When hafnium zirconium selenide (HfZrSe4) (space group P-3m1) ((0001) biaxial strain, ε = +2%) is calculated with PBE+D3(BJ), the energy relative to the unstrained cell is 7.431 meV/atom and the mean in-plane stress, positive in tension is 2.515 GPa. When MoO6Te (space group P4/mbm) is calculated with GGA-PBEsol (remark: doubtful: it includes the strain energy of another functional's geometry), the formation energy is -1.4 eV/atom. We ran RPBE on LiYHfZrO6 (space group I-4) and found that its volume is 13 Å³/atom. We ran GGA-PBEsol on rubidium mercury fluoride (Rb2HgF4) (space group I4/mmm) and found that its volume is 21 Å³/atom. We ran GGA-PBEsol on the Y-Ga compound YGa2 (space group P6/mmm) and found that its elastic constant C44 is 62.94 GPa, its Poisson's ratio (Hill average) is 0.209, its longitudinal speed of sound in a polycrystal is 5.047 km/s, its transverse speed of sound in a polycrystal is 3.061 km/s and its elastic Debye temperature is 369.8 K. When RbBi2 (space group Fd-3m) is calculated with GGA-PBE, the lattice constant a is 9.714 Å, the density is 7.295 g/cm³, the mean distance to the nearest neighbour is 3.632 Å, the shortest distance from Rb to its first shell of neighbours is 4.027 Å and the longest distance from Rb to its first shell of neighbours is 4.206 Å. As measured, it has a = 9.601 Å (C15 Cu2Mg type). We ran DFT-LDA on yttrium scandium aluminum nitride (YScAl2N4) (space group Pmm2) and found that its hole mass (harmonic mean over directions) is 0.433 m_e. When molybdenum phosphide (MoP) (space group P-6m2) ([1-100], [11-20] shear strain component = +2.25%) is calculated with LAK, the computed band gap is 0.0 eV. As measured, unstrained MoP (P-6m2) has a band gap of 0 eV (a metal, no gap). When magnesium zinc selenide (MgZnSe2) (space group P3m1) (+1% [1-100] uniaxial strain) is calculated with GGA-PBE, the volume is 25 Å³/atom. When chromium niobium sulfide (CrNbS4) (space group Cmmm) (collinear AFM, moments changing sign from one (110) plane to the next) is calculated with revPBE, the volume is 19 Å³/atom. We ran GGA-PBE on Sc2PtNi2Si2 (space group Pbam) and found that its formation energy is -0.9 eV/atom. When Mo2SeTe7W2 (space group P3m1) is calculated with GLLB-SC (remark: doubtful), the hole mass (harmonic mean over directions) is 0.653 m_e.